With r2SCAN+D3(BJ), we obtain for Cd2Al2S2Se3 (space group P-3m1) an electron band mass of 0.32 mₑ.

Calculations on Hf$_4$Nb$_3$ (space group #139) with PET-OMat-S (machine-learned potential) yield a formation energy per atom of 0.11 eV per atom.

Calculations on frankdicksonite (BaF$_2$) (-0.8% biaxial strain in the (110) plane) with GGA-PBEsol (remark: without LO-TO splitting) yield a top zone-centre optical mode of 249 cm⁻¹. Experimentally, unstrained BaF2 (fluorite, Fm-3m) has a highest zone-centre phonon of 240.9 cm⁻¹ (single crystal, 300 K, Raman spectroscopy).

With rev-vdW-DF2, we obtain for TiNbWCu (space group Pmmm) a DOS near E$_F$ (about ±0.2 eV) of 0.865 states/eV per atom and a mean Fermi speed of 3.787 10⁵ m/s.

With PET-OMat-S (machine-learned potential), we obtain for TiMnMo (space group #74) an arithmetic mean of the Voigt and Reuss shear moduli of 51.99 GPa, an E$_{VRH}$ of 142.8 GPa, a Poisson's ratio from the Hill-averaged bulk and shear moduli of 0.374, a longitudinal sound speed in the polycrystalline material of 5.900 km/s, a v$_t$ (polycrystal) of 2.649 km/s and a θ$_D$ from the mean sound velocity of 361.9 K.

Calculations on Mg$_4$LaZn$_3$ (space group #123) with HSE06 hybrid DFT yield a calculated E$_{gap}$ of 0.00 eV.

Calculations on Ag$_2$LaCu (space group #216) with GGA-PBEsol (remark: doubtful: the cell is unstable against strain in DFT) yield an elastic tensor component C$_{11}$ of 84.24 GPa, an elastic tensor component C$_{12}$ of 75.46 GPa and an elastic tensor component C$_{44}$ of -31.94 GPa.

With GGA-PBEsol, we obtain for Mo$_6$SiAs (space group #200) (remark: without LO-TO splitting) a top zone-centre optical mode of 321 cm⁻¹.

With vdW-DF2, we obtain for Be$_2$CuAlTe$_4$ (space group #121) (at 4.5 GPa) a V/N of 25.1 Å3/atom.

Calculations on Ta$_5$Pt (space group #12) (+1.5% biaxial strain in the (100) plane, other dimensions held) with SevenNet-0 (machine-learned potential) (remark: without LO-TO splitting) yield a top zone-centre optical mode of 126 cm⁻¹.

Calculations on SrLa$_2$SnO$_6$ (space group #146) (on the lattice of CaLa2SnO6) with DD-r2SCANH yield a calculated E$_{gap}$ of 6.66 eV.

With GGA-PBEsol, we obtain for BeHg$_3$Te$_4$ (space group #115) a formation energy per atom of -0.15 eV per atom.

Calculations on Fe$_2$Pd (space group #65) with HSE06 hybrid DFT yield a calculated E$_{gap}$ of 0.00 eV.

Calculations on Si$_6$CSn$_5$ (space group #5) with HSE06 hybrid DFT yield a formation energy per atom of 0.29 eV per atom.

With DFT-LDA, we obtain for MoAl$_3$ (space group #194) a DOS near E$_F$ (about ±0.2 eV) of 0.716 states/eV per atom.

Calculations on PbPO$_2$Br (space group #107) with GGA-PBEsol yield a calculated minimum direct band gap of 1.390 eV.